According to MACE-MPA-0 (machine-learned potential), AgCuAuSn (F-43m) has a formation enthalpy of 0.04 eV per atom.

According to PBEsol, GaAl3B2N6 (P3m1) has a formation enthalpy of -0.99 eV per atom.

At the r2SCAN level, Co3Cu (P-6m2) (remark: doubtful: it includes the strain energy of another functional's geometry) shows a formation enthalpy of 0.07 eV per atom.

At the revPBE level, MoTi<sub>7</sub>N<sub>8</sub> (P2/m) (remark: doubtful: it includes the strain energy of another functional's geometry) shows a formation enthalpy of -1.38 eV per atom.

According to vdW-DF2, technetium mononitride (P6<sub>3</sub>/mmc) has a formation enthalpy of -0.03 eV per atom.

At the MACE-MPA-0 (machine-learned potential) level, GaAl<sub>2</sub>N<sub>2</sub>As (Imm2) shows a formation enthalpy of -0.73 eV per atom.

At the SevenNet-0 (machine-learned potential) level, MgZn<sub>4</sub>S<sub>5</sub> (R3m) shows a formation enthalpy of -0.93 eV per atom.

At the r2SCAN level, Ta<sub>2</sub>MoVC<sub>4</sub> (C2/m) shows a formation enthalpy of -0.48 eV per atom.

According to PBE, ReSSe (P-6m2) (remark: doubtful: it includes the strain energy of another functional's geometry) has a formation enthalpy of -0.15 eV per atom.

According to PBE, SrHo<sub>2</sub>Ni<sub>2</sub>P<sub>4</sub> (C2/c) has a formation enthalpy of -0.99 eV per atom.

At the SevenNet-l3i5 (machine-learned potential) level, CdSrCrBiSe<sub>6</sub> (F-43m) shows a formation enthalpy of -0.30 eV per atom.

At the PBEsol level, FePdGeSi (P21) (remark: doubtful: it includes the strain energy of another functional's geometry) shows a formation enthalpy of -0.29 eV per atom.

According to PBE, AgNiPI (R3m) (remark: doubtful: it includes the strain energy of another functional's geometry) has a formation enthalpy of 0.11 eV per atom.

According to SevenNet-0 (machine-learned potential), La<sub>2</sub>YAl<sub>3</sub>O<sub>9</sub> (Cmmm) has a formation enthalpy of -3.30 eV per atom.

According to WC, VFe<sub>6</sub>Co<sub>5</sub> (Cmmm) (remark: doubtful: it includes the strain energy of another functional's geometry) has a formation enthalpy of -0.04 eV per atom.

According to SevenNet-0 (machine-learned potential), BaCaSn2O6 (Amm2) has a formation enthalpy of -2.19 eV per atom.

According to PBEsol, magnesium niobate (P4<sub>2</sub>/mnm) has a formation enthalpy of -2.82 eV per atom. In the lab, MgNb2O6 (Pbcn) shows a formation enthalpy of -2576 kJ/mol (powder, DSC heat of reaction of MgO with Nb2O5).

According to r2SCAN, LaNiC2 (Amm2) (remark: doubtful: it includes the strain energy of another functional's geometry) has a formation enthalpy of -0.41 eV per atom.

At the r2SCAN level, ZrHfN2 (R-3m) (remark: doubtful: it includes the strain energy of another functional's geometry) shows a formation enthalpy of -2.00 eV per atom.

According to PBEsol, Pd<sub>6</sub>SiGe<sub>2</sub> (P-6) has a formation enthalpy of -0.64 eV per atom.

According to LAK, RuMoCN (P-6m2) (remark: doubtful: it includes the strain energy of another functional's geometry) has a formation enthalpy of 0.33 eV per atom.

At the PBEsol level, PbLaAlO<sub>4</sub> (I4mm) shows a formation enthalpy of -2.69 eV per atom.

According to MS2, Ru<sub>3</sub>SiGe<sub>4</sub> (P3m1) (remark: doubtful: it includes the strain energy of another functional's geometry) has a formation enthalpy of 0.13 eV per atom.

At the PBE+U level, CsMn<sub>2</sub>Ta<sub>3</sub>O<sub>10</sub> (P4/mmm) shows a formation enthalpy of -2.80 eV per atom.